With r²SCAN, we obtain for Ta3O8 (Pmma) a bulk modulus of 190 GPa.
With PET-OMat, anharmonic (SCPH), static frequency at 300 K, on a structure that the potential relaxed and DFT didn't, we obtain for chalcopyrite CuGaS2 (I-42d) (temperature: 300) a static frequency of the lowest optical mode at Γ at 300 K by SCPH in a learned potential of 72 cm⁻¹.
Calculations on Ag2Ta4O11 (#167) with r²SCAN yield a density of 9.00 g/cm³, an energy above competing phases of -13 meV/atom and a cohesive energy of 6.65 eV/atom.
With r²SCAN, we obtain for BaP3 (#12) an electron-phonon coupling λ with 0.1 electrons per atom in r2SCAN of 2.38, a logarithmic mean energy of the phonons that couple with 0.1 electrons per atom in r2SCAN of 8.6 meV, a superconducting temperature by anisotropic theory with 0.1 electrons per atom in r2SCAN of 20.1 K and a superconducting temperature with 0.1 electrons per atom in r2SCAN of 20.1 K.
With a photodiode's simulation (drift-diffusion, with HSE06's gap and AMSET on r2SCAN's bands), we obtain for OsSbSe (P21/c) (wavelength: 620, thickness: 2500, diameter: 30, bias: 5, gap: HSE06, bands: semilocal) a photodiode bandwidth of 1.83 GHz, a quantum efficiency at 620 nm of 100 %, a bandwidth-efficiency product of 1.83 GHz and a saturation current density of 274.8 A/cm².
Calculations on Ho3ScO6 (#148) with r²SCAN yield a volume of 14 Å³ per atom.
With r²SCAN, we obtain for TbMgPd (#189) (remark: 4f moments left out) a magnetic moment of 0.0 μB per atom.
With r²SCAN, we obtain for Sr4CaO5 (I4/m) a mass that the first step takes up from ice of 15.3 %.
With r²SCAN, we obtain for eta′-Cu6Sn5 (510) a work function of 4.5 eV.
With r²SCAN, we obtain for RbV4O10 (#12) a least plasma energy over polarisations of 0.00 eV, a ratio of the second-greatest to the greatest of the three principal plasma energies of 0.08, a share of sunlight that a flat surface absorbs of 82 %, a transmittance of daylight through a film 10 nm thick of 90 %, a plasmonic quality −ε1/ε2 at 633 nm of 0.00 and a reflectance at 633 nm of 13 %.
Calculations on Sr2SF2 (#164) with r²SCAN yield a lattice thermal conductivity along a at 300 K by the Boltzmann equation in r2SCAN of 5.48 W/(m K), a lattice thermal conductivity along b at 300 K by the Boltzmann equation in r2SCAN of 5.48 W/(m K), a lattice thermal conductivity along c at 300 K by the Boltzmann equation in r2SCAN of 6.19 W/(m K), a free path beyond which half of the heat is carried at 300 K by the Boltzmann equation in r2SCAN of 24.1 nm, a mean lattice thermal conductivity with one isotope of each element at 300 K by the Boltzmann equation in r2SCAN of 5.74 W/(m K) and a share of the heat-carrying phonons' scattering that is by four-phonon collisions at 300 K by the Boltzmann equation in r2SCAN of 7.1 %.
Experiment gives BaZnPb (P63/mmc) a volume of 32.34 Å³/atom (diffraction). With r2SCAN+rVV10, we obtain for BaZnPb (#194) a volume of 32 Å³ per atom.
Calculations on HfTi2C (#12) with r²SCAN yield a bulk modulus of 125 GPa.
With r²SCAN, we obtain for In2Ga4O9 (#165) a volume of 11 Å³ per atom.
With r2SCANh, we obtain for RaTi2O5 (#62) a static dielectric constant of 18.
Calculations on BiSb2Se4 (0001) (#166) with r2SCAN+rVV10 yield a surface energy of 0.2 J/m².
With r²SCAN, we obtain for In2SnSe (#122) an electron-phonon coupling λ with 0.1 holes per atom in r2SCAN of 1.42, a logarithmic mean energy of the phonons that couple with 0.1 holes per atom in r2SCAN of 5.1 meV, a superconducting temperature by anisotropic theory with 0.1 holes per atom in r2SCAN of 7.0 K and a superconducting temperature with 0.1 holes per atom in r2SCAN of 6.8 K.
Calculations on Ni2Si(P2O7)2 (#15) with r2SCAN+U yield a density of 3.32 g/cm³ and an energy above competing phases of 1 meV/atom.
Calculations on AgCuHgSiSe4 (#82) with HSE06+D3 yield a calculated least direct gap of 1.03 eV, a calculated band gap with spin-orbit coupling of 0.96 eV, a density of 6.42 g/cm³ and an energy above competing phases of 15 meV/atom.
Calculations on CdAl4O7 (C2/c) with r2SCAN0 yield a calculated band gap of 6.2 eV.
With r2SCAN+U, we obtain for SrW2O6 (#12) a density of 7.07 g/cm³ and an energy above competing phases of 80 meV/atom.
Calculations on Sc2OsPb (#225) with r²SCAN yield a width of the hyperbolic range of photon energy of 0.00 eV, a chroma C* of 5, a lightness L* of 75, a redness a* of -3, a yellowness b* of -4 and a least plasma energy over polarisations of 3.87 eV.
Calculations on HfIn (100) (#123) with r²SCAN yield a surface energy of 1.5 J/m².
Calculations on Fe2Ga3Ge (#227) with r²SCAN yield a magnetic moment of 0.0 μB per atom.